Pt4NiCu3 (space group P4/mmm), +1.5% uniaxial strain along [100] by GGA-PBEsol -> density of states within about 0.2 eV of the Fermi level 0.957 states/eV per atom, spin polarisation near the Fermi level -25.82 %, largest spin moment on one atom 0.789 μB, energy relative to the unstrained cell 1.391 meV/atom, uniaxial stress, positive in tension 2.362 GPa
ordered GaP0.25As0.75 (space group No. 38) by GW (G0W0@PBE) -> calculated band gap 1.53 eV; vs expt.: GaP0.25As0.75 (alloy, F-43m): band gap 1.72 eV (film, photoluminescence)
RuAl2 (space group I4/mmm) by PET-OMAD-S+D3(BJ) (machine-learned potential) -> volume 13.2 Å³ per atom
SrRuTeO6 (space group No. 149) by r²SCAN (remark: doubtful) -> electron effective mass 3.31 electron masses
RaAs2O6 (space group P-31m) by GGA-PBEsol -> hole mass (harmonic mean over directions) 2.125 m_e
Pt3Al4 (space group No. 166), same cell size and shape as Rh3Al4 by r²SCAN -> mean distance to the nearest neighbour 2.484 Å, mean distance from the Pt site to its first shell of neighbours 2.697 Å
Sn4Ga2S (space group No. 12) by PET-OMat-S (machine-learned potential) -> volume 24.7 Å³ per atom
cubic NaTaO3 (space group Pm-3m) by PBEsol+U -> calculated band gap 2.24 eV; vs expt.: NaTaO3 (perovskite): band gap 4.0 eV (approximate value)
Mg4Sn3GeSb8 (space group No. 1) by PET-MAD-S 1.6 (machine-learned potential) -> volume 33.9 Å³ per atom
K4AuCuAsP (space group No. 8), at 1 GPa by r²SCAN -> electron effective mass 0.35 electron masses
In3B2Sb5 (space group No. 119) by GGA-PBEsol -> volume 27.1 Å³ per atom
TaIrGe (space group No. 111) by GGA-PBEsol -> bulk modulus 198 GPa